Computed values

## HgMgTe2 (R3m)
GW (G0W0@PBE) results
calculated VBM–CBM gap: 0.83 eV

## BaF4Pb (P4/nmm)
LDA (VWN) results
calculated VBM–CBM gap: 4.02 eV

## kalsilite (AlKO4Si) (P6_3), -1% biaxial strain in the (0001) plane
PBE results
calculated VBM–CBM gap: 4.74 eV

## GeN8Si5 (Pm), +3% biaxial strain in the (001) plane, other dimensions held
HSE06@PBE results
calculated VBM–CBM gap: 4.95 eV

## AuZn (Pm-3m), on the lattice of AuCd
r²SCAN results
calculated VBM–CBM gap: 0.00 eV
lab value: unstrained AuZn (CsCl type, Pm-3m): band gap 0 eV (a metal, no gap)

## Ag3Bi2In3 (Pmm2), at 4 GPa
WC results
calculated VBM–CBM gap: 0.00 eV

## Cd3HgS4 (Pm), at 4.5 GPa
r²SCAN results
calculated VBM–CBM gap: 1.24 eV

## Al2BiO6Sc (R3)
PBEsol0 results
calculated VBM–CBM gap: 4.72 eV

## Pd2SSe3 (P2_1), +0.5% uniaxial strain along [010]
rev-vdW-DF2 results
calculated VBM–CBM gap: 0.00 eV

## LiNbO3 (C2/m), +1% uniaxial strain along [010], other dimensions held
LDA results
calculated VBM–CBM gap: 3.51 eV
lab value: unstrained LiNbO3 (R3c): optical gap 3.78 eV

## cubic Na3SbSe4 (I-43m), +1.2% biaxial strain in the (001) plane
MS2 results
calculated VBM–CBM gap: 1.43 eV

## In3N4Sc (P3m1), +0.8% biaxial strain in the (0001) plane
rSCAN results
calculated VBM–CBM gap: 0.94 eV

## SSeSn, nanosheet, on the lattice of PtSSe
HSEsol results
calculated VBM–CBM gap: 1.52 eV

## GaN (gallium(III) nitride) (P6_3/mmc)
rev-vdW-DF2 results
calculated VBM–CBM gap: 1.31 eV
lab value: GaN (phase not stated): band gap 3.5 eV (direct, at low temperature)

## HfZrO4 (HZO) (P-4m2), +2.4% biaxial strain in the (001) plane
PBEsol results
calculated VBM–CBM gap: 3.71 eV

## Hf2N (dihafnium nitride) (P4_2/mnm)
r²SCAN results
calculated VBM–CBM gap: 0.00 eV

## CoNiSnSi (P4mm), -1.5% biaxial strain in the (001) plane, other dimensions held
PBE results
calculated VBM–CBM gap: 0.00 eV

## gamma-titanium aluminide (P4/mmm), +1% uniaxial strain along [100]
revTPSS results
calculated VBM–CBM gap: 0.00 eV
lab value: unstrained TiAl (phase not stated): band gap 0 eV (metallic, no gap)

## wolframite-type magnesium tungsten oxide (P2/c), +1.6% biaxial strain in the (100) plane, other dimensions held
AM05 results
calculated VBM–CBM gap: 3.17 eV
lab value: unstrained MgWO4 (wolframite, monoclinic, P2/c): band gap 4.06 eV

## Cd2S2SeZn (P3m1)
HSE06@PBE results
calculated VBM–CBM gap: 1.92 eV

## As3In4P (P-43m)
revTPSS results
calculated VBM–CBM gap: 0.00 eV

## Ge2Pd2Th (I4/mmm)
LDA results
calculated VBM–CBM gap: 0.00 eV

## Nb3Tl (Pm-3n)
PBEsol results
calculated VBM–CBM gap: 0.00 eV
lab value: band gap 0 eV (A15, a metal, no gap)

## 2H-tungsten diselenide (P6_3/mmc), +2% biaxial strain in the (0001) plane
rev-vdW-DF2 results
calculated VBM–CBM gap: 0.94 eV
lab value: unstrained WSe2 (P63/mmc): band gap 1.2 eV (indirect)

## Lu2PCl2Br (P2/m)
HSE06 results
calculated VBM–CBM gap: 2.61 eV

## O5SnW (Pm), +1.5% biaxial strain in the (010) plane
PBE0@PBE results
calculated VBM–CBM gap: 3.30 eV

## CTi3Tl (Pm-3m)
optB88-vdW results
calculated VBM–CBM gap: 0.00 eV

## CuScF4 (R-3m)
rSCAN results
calculated VBM–CBM gap: 0.97 eV

## I2InNbP2 (P2/m), at 4.5 GPa
PBE+D3(BJ) results
calculated VBM–CBM gap: 0.00 eV

## PtS8SnZr2, nanosheet
LDA results
calculated VBM–CBM gap: 0.84 eV

## O8Si3Sn (P3)
PBE0@PBE results
calculated VBM–CBM gap: 6.10 eV

## Ta2O5 (Cmmm)
HSE06@PBE results
calculated VBM–CBM gap: 3.98 eV
lab value: Ta2O5 (phase not stated): band gap 4.2 eV (300 K)